Computed values

[r²SCAN] cubic HfOsCoGa (space group F-43m, #216), on the lattice of HfFeCoGa (remark: without LO-TO splitting): top zone-centre optical mode = 256 1/cm
[r²SCAN] Ga3AlBSb5 (space group Imm2) (remark: without LO-TO splitting): top zone-centre optical mode = 496 1/cm
[r²SCAN] trigonal Rh3PdGa2 (space group P-3m1, #164) (remark: without LO-TO splitting): top zone-centre optical mode = 251 1/cm
[MACE-MPA-0 (machine-learned potential)] tetragonal Ba2AuAl7 (space group P-4m2, #115) (remark: without LO-TO splitting): top zone-centre optical mode = 295 1/cm
[SevenNet-l3i5 (machine-learned potential)] orthorhombic TaWTi2Si4 (space group Pmm2, #25) (remark: without LO-TO splitting): top zone-centre optical mode = 411 1/cm
[HSE] orthorhombic Cu2GeS3 (space group Imm2, #44), -2.25% uniaxial strain along [010] (remark: without LO-TO splitting): top zone-centre optical mode = 432 1/cm
[r²SCAN] tetragonal Ca2Li2SeTeF2 (space group P4mm, #99) (remark: without LO-TO splitting): top zone-centre optical mode = 434 1/cm
[GGA-PBEsol] chalcostibite CuSbS2, +3.6% uniaxial strain along [100] (remark: without LO-TO splitting): top zone-centre optical mode = 336 1/cm [experiment: CuSbS2 (chalcostibite, Pnma): highest zone-centre phonon = 335 cm⁻¹ (film, Raman)]